[r2SCAN] lead cadmium tin selenide (Pb₄CdSnSe₆) in P3̄m1, No. 164 (remark: without LO-TO splitting): highest Γ-point phonon frequency = 158 cm^-1
[OFR2] SrPbAlNbO6 in F-43m (remark: doubtful: the cell and its end members may not have kept one structure): enthalpy of mixing ΔH_mix from the Fm3̄m end members Sr₂AlNbO₆ and Pb₂AlNbO₆ = -0.832 meV per atom
[PBEsol] bismuth antimonate (BiSbO₄) in Cmc2₁, No. 36: Voigt–Reuss–Hill shear modulus = 62.26 GPa, Hill-averaged Young's modulus = 154.5 GPa, Poisson's ratio νH in the Hill approximation = 0.241, polycrystalline P-wave velocity = 4.718 km/s, polycrystalline shear wave velocity = 2.756 km/s
[PET-OMAD-S (machine-learned potential)] InMg₅ intermetallic in P4/mmm, No. 123 (remark: without LO-TO splitting): highest Γ-point phonon frequency = 246 cm^-1
[MACE-MPA-0 (machine-learned potential)] ordered Mg₀.₈Zn₀.₂S₀.₆Se₀.₄ in Cm, No. 8: cell volume per atom = 24.1 Å^3/atom
[PBEsol] ZrRhCoAl intermetallic in F4̄3m, No. 216 (remark: not the ground state; without LO-TO splitting): highest Γ-point phonon frequency = 286 cm^-1
[r2SCAN] Sr2Zn2GeSn in P-6m2, on the lattice of Ba2Zn2GeSn (remark: doubtful): phonon-limited in-plane resistivity ρab at 300 K = 81.61 μΩ-cm, phonon-limited resistivity along the c axis at 300 K = 310.9 μΩ-cm, total EPC strength λ = 0.324, electronic MFP λe (T = 300 K) = 5.516 nm
[PBEsol] La₆BiAsO₁₂ in R3̄, No. 148: formation energy = -2.87 eV per atom
[PBEsol] barium magnesium selenide (Ba₃MgSe₄) in Pm3̄m, No. 221: cell volume per atom = 32.4 Å^3/atom
[sX-LDA] Mo4Pt3Ag in Cmm2: calculated bandgap = 0.00 eV
[r2SCAN+D3(BJ)] AlAsSiSe in P3m1, No. 156, -1% [112̄0] uniaxial strain (remark: without LO-TO splitting): highest Γ-point phonon frequency = 504 cm^-1
[PET-OMat-S (machine-learned potential)] Hg₃SSe₂ in I4̄m2, No. 119: Voigt–Reuss–Hill shear modulus = 15.14 GPa, Hill-averaged Young's modulus = 40.63 GPa, C11 = 69.04 GPa, C12 = 22.13 GPa, C13 = 37.57 GPa, C33 = 53.43 GPa
[HSE12s+SOC] 9R-barium ruthenium trioxide, uniaxially strained by +1.6% along [0001], zero transverse strain: ΔE vs. the undeformed cell = 2.627 meV per atom, axial stress under uniaxial loading (tensile positive) = 3.824 GPa
[mBEEF] KAlSeTe in I2₁2₁2₁, No. 24, +3.6% [010] uniaxial strain: cell volume per atom = 33.5 Å^3/atom
[r2SCAN] lead zinc tin selenide (Pb₂ZnSnSe₄) in P2/m, No. 10: ρ = 7.272 g/cm3, mean nearest-neighbour distance = 2.881 Å, unit-cell parameter a = 7.230 Å, cell parameter along the b axis = 4.179 Å, lattice constant c = 7.314 Å, cell angle beta (conventional cell) = 109.1 deg
[PBEsol] Zr₂AgAl intermetallic in P4/mmm, No. 123: lowest zone-centre optic mode frequency (negative when imaginary) = 113.3 cm^-1, phonon-limited in-plane resistivity ρab at 300 K = 22.21 μΩ-cm, phonon-limited resistivity along the c axis at 300 K = 44.92 μΩ-cm, total EPC strength λ = 0.479, electronic MFP λe (T = 300 K) = 4.994 nm
[DD-RSH-CAM+SOC] BiSbIn₂O₆ in Pmn2₁, No. 31: calculated smallest valence-to-conduction band gap at the same k-point = 3.589 eV
[SCAN+rVV10] ordered MgSn₀.₅Ge₀.₅N₂ in Pmn2₁, No. 31, -1.5% [100] uniaxial strain: calculated smallest valence-to-conduction band gap at the same k-point = 1.892 eV
[PBEsol] ordered Zr₀.₅Ti₀.₅N in P6̄m2, No. 187: formation energy = -1.83 eV per atom
[MACE-MPA-0 (machine-learned potential)] TaMoCuPt in Pmmm: lowest zone-centre optic mode frequency (negative when imaginary) = 90.56 cm^-1
[MACE-MPA-0 (machine-learned potential)] orthorhombic magnesium silicon nitride in Pna2₁, No. 33, +1.2% [100] uniaxial strain: cell volume per atom = 10.9 Å^3/atom
[PBEsol] ZrRuNiZn in Pmmm: cell volume per atom = 14.2 Å^3/atom
[HSEsol] CuZn₂BS₄ in I4̄, No. 82: electron effective mass = 0.36 m0
[rVV10] magnesium bismuth telluride (MgBi₂Te₄) in R3̄m, No. 166, sheared by +2.4% between the [0001] and [11̄00] axes: ΔE vs. the undeformed cell = 1.366 meV per atom, shear stress = 0.549 GPa
[HSE06] ordered Fe₃Sn₀.₅Ge₀.₅ in P4/mmm, No. 123: lowest zone-centre optic mode frequency (negative when imaginary) = -133.5 cm^-1
[PBEsol+DMFT] vanadium chromium boride (VCrB₄) in Pmmm, No. 47: maximum long-time d-shell magnetic moment in the paramagnetic phase = 0.877 μ_B, maximum short-time (τ = 0) d-shell moment = 2.076 μ_B, mass enhancement m*/m = 1.960
[MACE-MPA-0 (machine-learned potential)] aluminium diboride (AlB₂) in P6/mmm, No. 191, uniaxially strained by +2.4% along [112̄0], zero transverse strain: lowest zone-centre optic mode frequency (negative when imaginary) = 224.9 cm^-1
[LDA] FrCdI₂Cl in P4/mmm, No. 123: DOS within ~0.4 eV of EF = 0.420 states/eV per atom
[rVV10] Sn₃SSe₅ in P3m1, No. 156: compression modulus = 35 GPa
[PBEsol] alpha-tungsten diphosphide, -3% [100] uniaxial strain (remark: without LO-TO splitting): highest Γ-point phonon frequency = 527 cm^-1 [measured: unstrained WP2 (C2/m): highest zone-centre phonon 508 cm⁻¹ (single crystal, Raman scattering)]
[LDA] sodium barium phosphide (NaBaP) in P6̄2m, No. 189: electron effective mass = 0.30 m0
[r2SCAN] In₄NP₂Sb in P3m1, No. 156: cell volume per atom = 25.1 Å^3/atom